We ran PET-MAD-S 1.6 (machine-learned potential) on CdO [P63mc] and found that its volume is 16.2 Å³ per atom. Experiment gives CdO (Fm-3m) a volume of 12.95 Å³/atom (diffraction).
When Ba2Mg2AgAu3Zn2 [C2] is calculated with r2SCAN, the volume is 23.9 Å³ per atom.